LiBaBi (Pnma) by r2SCAN+rVV10 => calculated E_g^dir 0.79 eV
lead metagermanate (PbGeO3) (Pm-3m, No. 221) by LDA => net magnetic moment μ 0.00 μB/atom
BaAuPb (P63/mmc) by r2SCAN => net magnetic moment μ 0.20 μB/atom
CdIn2SeS3 (Imm2, No. 44) by r2SCAN => volume 24.1 A^3/atom
rubidium protactinium fluoride RbPaF6 (Cmme, No. 67) by r2SCAN+rVV10 => volume 18.4 A^3/atom; vs expt.: volume 17.73 Å³/atom (diffraction)
γ-lithium metaborate by TASK => calculated TASK lowest direct band gap minus fundamental band gap 0.14 eV
sodium niobium selenide NaNbSe2 (P63/mmc, No. 194) by PBE => volume 20.8 A^3/atom; vs expt.: volume 20.10 Å³/atom (diffraction)
Co(ClO2)(ClO4)Cl (P-1, No. 2) by r2SCAN+U => density 2.65 g/cm³, formation energy with respect to competing phases 52 meV per atom